Calculated properties

When RbCdSb [P4/nmm, no. 129] is calculated with PBEsol (remark: without LO-TO splitting), the highest Γ-point phonon frequency is 140 cm⁻¹.
We ran PET-OMAD-S (machine-learned potential) on MgSiN₂ [P3m1, no. 156] (remark: without LO-TO splitting) and found that its highest Γ-point phonon frequency is 1029 cm⁻¹. As measured, MgSiN2 (wurtzite-derived orthorhombic, Pna21) has a highest zone-centre phonon of 1026 cm⁻¹ (powder, Raman).
When Pt₉Al₂Ge [P3̄m1, no. 164] is calculated with SevenNet-l3i5 (machine-learned potential) (remark: without LO-TO splitting), the highest Γ-point phonon frequency is 225 cm⁻¹.
When ordered ScI₁.₅Br₁.₅ [R3, no. 146] is calculated with vdW-DF-cx (remark: without LO-TO splitting), the highest Γ-point phonon frequency is 279 cm⁻¹.
When TiSiO₄ [Cmmm, no. 65] (+1% equibiaxial strain in (001)) is calculated with rigid-ion Morse (force field) (remark: without LO-TO splitting), the highest Γ-point phonon frequency is 937 cm⁻¹.
When zinc-blende ScN [F-43m] is calculated with PBE (remark: without LO-TO splitting), the highest Γ-point phonon frequency is 483 cm⁻¹. In the lab, ScN (Fm-3m) shows a highest zone-centre phonon of 340.7 cm⁻¹ (film, spectroscopic ellipsometry).
We ran MACE-MPA-0 (machine-learned potential) on MoGeSi [I4mm, no. 107] (remark: without LO-TO splitting) and found that its highest Γ-point phonon frequency is 317 cm⁻¹.
When Zn2Sc3AlO8 [R-3m] is calculated with SevenNet-0 (machine-learned potential) (remark: without LO-TO splitting), the highest Γ-point phonon frequency is 629 cm⁻¹.
We ran PBEsol on a 2D slab of Sb₂SeTe₂ (in-plane strain: +0.75%, biaxial) (remark: without LO-TO splitting) and found that its highest Γ-point phonon frequency is 182 cm⁻¹.
When Ti₂HgN₂ [P4mm, no. 99] is calculated with PET-OMAD-S (machine-learned potential) (remark: without LO-TO splitting), the highest Γ-point phonon frequency is 657 cm⁻¹.
When In5NP4 [R3m] is calculated with MACE-MPA-0 (machine-learned potential) (remark: without LO-TO splitting), the highest Γ-point phonon frequency is 510 cm⁻¹.
When ordered AlTe₀.₂₅Se₀.₂₅S₀.₅ [Pm, no. 6] is calculated with PET-OMat-S (machine-learned potential) (remark: without LO-TO splitting), the highest Γ-point phonon frequency is 444 cm⁻¹.
We ran r2SCAN on Pb₆SSe₃Te₂ [P3m1, no. 156] (remark: without LO-TO splitting) and found that its highest Γ-point phonon frequency is 199 cm⁻¹.
When CdHgSeTe [P3m1] is calculated with SevenNet-0 (machine-learned potential) (remark: without LO-TO splitting), the highest Γ-point phonon frequency is 155 cm⁻¹.
When YGaP₂ [P4̄m2, no. 115] is calculated with PET-OMAD-S+D3(BJ) (machine-learned potential) (remark: without LO-TO splitting), the highest Γ-point phonon frequency is 345 cm⁻¹.
When ordered In₀.₅Ga₀.₅As [R3m, no. 160] (in the unit cell of InGaP₂) is calculated with PBEsol (remark: without LO-TO splitting), the highest Γ-point phonon frequency is 285 cm⁻¹.
When HLuO₂ [Pmn2₁, no. 31] is calculated with r2SCAN (remark: without LO-TO splitting), the highest Γ-point phonon frequency is 3071 cm⁻¹.
We ran PET-OMat-S+D3(BJ) (machine-learned potential) on Cd₂HgS₃ [I4̄m2, no. 119] (+1% equibiaxial strain in (001)) (remark: without LO-TO splitting) and found that its highest Γ-point phonon frequency is 275 cm⁻¹.
When Ga₂AlAs₃ [Imm2, no. 44] (+3% uniaxial deformation along [010]) is calculated with PET-OMAD-S (machine-learned potential) (remark: without LO-TO splitting), the highest Γ-point phonon frequency is 340 cm⁻¹.
We ran RPBE+D3 on Cs₂NaCl₃ [P3̄m1, no. 164] (remark: without LO-TO splitting) and found that its highest Γ-point phonon frequency is 180 cm⁻¹.
When CuCo₂Te₄ [Fd3̄m, no. 227] is calculated with MACE-MPA-0 (machine-learned potential) (remark: without LO-TO splitting), the highest Γ-point phonon frequency is 248 cm⁻¹.
We ran EAM (force field) on MgAg₂ [Cmcm, no. 63] (external pressure of 4 GPa) (remark: without LO-TO splitting) and found that its highest Γ-point phonon frequency is 327 cm⁻¹.
We ran PET-MAD-S 1.6 (machine-learned potential) on In₄NPAs₂ [R3m, no. 160] (remark: without LO-TO splitting) and found that its highest Γ-point phonon frequency is 516 cm⁻¹.
When RuCuAl₂ [P4/mmm, no. 123] (-1% equibiaxial strain in (100)) is calculated with PBE (remark: without LO-TO splitting), the highest Γ-point phonon frequency is 408 cm⁻¹.